When rhombohedral LaThPbSb (#160) is calculated with r2SCAN meta-GGA, the atomic volume is 34.6 Å³ per atom.
When cubic MgPdSe (#216) is calculated with r2SCAN meta-GGA, the density is 6.09 g/cm3, the energy above the lowest-energy combination of other phases is 269 meV/atom, the cohesive energy of the solid is 3.50 eV atom⁻¹ and the DOS(E_F) is 0.09 per eV per atom.
We ran r2SCAN+rVV10 on cubic lead monotelluride (#221) and found that its flat-surface solar absorptance is 47 %, its quasi-static Q_LSPR (−ε_1/ε_2) at 532 nm is 0.00, its power reflection coefficient at 532 nm is 62 %, its light transmittance τ_v of a layer of thickness 10 nm under daylight illumination is 10 %, its reflectivity difference ΔR between polarisations at λ = 532 nm is 0 points and its plasma frequency anisotropy ω_p,mid/ω_p,max along the principal axes is 1.
We ran r2SCAN meta-GGA on Cu3Au-type ZrIr₃ and found that its atomic volume is 15.5 Å³ per atom. Measurements on it find a volume of 15.33 Å³/atom (diffraction).
When monoclinic sulfur(VI) oxide (#14) is calculated with r2SCAN+D4 (remark: without LO-TO splitting), the top zone-centre optical mode is 1527 cm^-1.
When In(SH)S (Pmn21) is calculated with r2SCAN meta-GGA, the piezoelectric d coefficient for hydrostatic loading is 12.7 pC/N, the lowest eigenvalue of the piezoelectric strain tensor d_3jk (field along polar axis 3) is -7.3 pC/N, the maximum shear-mode piezoelectric charge coefficient is 21.4 pC/N and the maximum thickness-shear electromechanical coupling coefficient k² is 6.5 %.
When rhombohedral CuZn₂ScS₄ (#160) is calculated with r2SCAN meta-GGA, the atomic volume is 19.2 Å³ per atom.
When Zr2Rh (I4/mcm) is calculated with r2SCAN+rVV10, the density is 8.03 g/cm3, the energy above the lowest-energy combination of other phases is 12 meV/atom, the cohesive energy of the solid is 6.50 eV atom⁻¹ and the DOS(E_F) is 1.36 per eV per atom.